1. Zn7SnS4Se4 (space group Cmmm): DFT (PBEsol) volume 18 Å³/atom
2. monoclinic Fe<sub>2</sub>CoPdNi<sub>4</sub> (space group C2/m, No. 12): DFT (PBE) density of states within about 0.2 eV of the Fermi level 0.753 states/eV per atom, spin polarisation near the Fermi level -59.40 %, largest spin moment on one atom 2.907 μB
3. InGaN2 (space group P3m1): GW (G0W0 from PBE) calculated band gap 0.8 eV; vs experiment: In0.5Ga0.5N (alloy, wurtzite, P63mc): band gap = 1.75 eV (film, 295 K, optical absorption)
4. ZnSiN2 (space group R3m), -3% biaxial strain in the (0001) plane: GLLB-SC calculated smallest direct gap 1.847 eV
5. monoclinic Cs<sub>3</sub>Co<sub>2</sub>NiF<sub>9</sub> (space group Cm, No. 8): PBE+U formation energy -2.6 eV/atom
6. rhombohedral LiFe<sub>2</sub>CuO<sub>6</sub> (space group R32, No. 155), on the lattice of LiOs2CuO6: DFT (PBE) net magnetic moment 0.6 μB/atom
7. trigonal Hf<sub>2</sub>TiO<sub>6</sub> (space group P-3m1, No. 164): SevenNet-0 (machine-learned potential) formation energy -3.3 eV/atom
8. monoclinic ordered Ge<sub>1.5</sub>Si<sub>1.5</sub>N<sub>4</sub> (space group Pm, No. 6): HSE06@PBE calculated band gap 4.8 eV